{"formula": "monoclinic MgZn2InGaO6", "sg": "Pm", "case": "ε_biax = +1.5% in the (001) plane", "xc": "mBJ", "harmonic average of the effective mass of holes over crystal directions [m₀]": 1.452}
{"formula": "cubic potassium vanadium nitride (KVN2)", "sg": "Fd-3m", "xc": "HSE06", "ρ_calc [g cm⁻³]": 2.869, "nearest-neighbor distance averaged over all atoms [Å]": 2.175, "a-axis lattice constant [Å]": 8.176, "mean bond length between the K site and its 20 nearest neighbours [Å]": 3.450}
{"formula": "monoclinic zirconium molybdenum tungsten nitride (Zr6MoWN12)", "sg": "Cm", "case": "uniaxially strained by +1.5% along [010]", "xc": "HSE06", "calculated band gap [eV]": 2.47}
{"formula": "MgCd2SnO4", "sg": "Imm2", "xc": "HSE06", "calculated lowest direct bandgap [eV]": 2.135}
{"formula": "tetragonal beryllium iron silicide (BeFeSi)", "sg": "I4mm", "xc": "SevenNet-l3i5+D3(BJ) (machine-learned potential)", "C44 [GPa]": 76.85, "Hill-averaged Poisson ratio": 0.389, "vL (polycrystal) [km s⁻¹]": 6.556, "transverse elastic wave velocity in the polycrystal [km s⁻¹]": 2.799, "Debye temperature ΘD from the average sound velocity [K]": 446.1}
{"formula": "tetragonal Hf4MnCu intermetallic", "sg": "P4/mmm", "xc": "HSE06", "remark": "doubtful: the run may have ended in a false, metastable or unconverged electronic or spin state", "average DOS within approximately ±0.2 eV of the Fermi level [states/eV per atom]": 0.529, "largest local magnetic moment (spin contribution) [Bohr magnetons]": 0.027}
{"formula": "tetragonal MgAu8 intermetallic", "sg": "I4/mmm", "xc": "MACE-MPA-0 (machine-learned potential)", "C44 [GPa]": 28.78, "Hill-averaged Poisson ratio": 0.418, "vL (polycrystal) [km s⁻¹]": 3.030, "transverse elastic wave velocity in the polycrystal [km s⁻¹]": 1.136, "Debye temperature ΘD from the average sound velocity [K]": 146.4}
{"formula": "C38H22", "sg": "P21/c", "case": "at 2 GPa", "xc": "r²SCAN+D3(BJ)", "remark": "doubtful: the cell isn't fully relaxed", "mean atomic volume [Å3/atom]": 9.1, "experiment": "C38H22 (P21/c) at ambient pressure: volume 10.64 Å³/atom (173 K, diffraction)"}
{"formula": "rhombohedral lithium chromium selenide (LiCrSe2)", "sg": "R-3m", "xc": "PBEsol", "bulk elastic modulus [GPa]": 56}
{"formula": "cubic lutetium nickel copper oxide (LuNi4Cu3O12)", "sg": "Im-3", "xc": "GAM", "calculated band gap [eV]": 0.00}
{"formula": "rhombohedral Bi4SSeTe4", "sg": "R3m", "case": "uniaxially strained by -2% along [11-20]", "xc": "rev-vdW-DF2", "mean atomic volume [Å3/atom]": 31.9}
{"formula": "orthorhombic NiAl2Cu3 intermetallic", "sg": "Pmmm", "xc": "HSEsol", "calculated band gap [eV]": 0.00}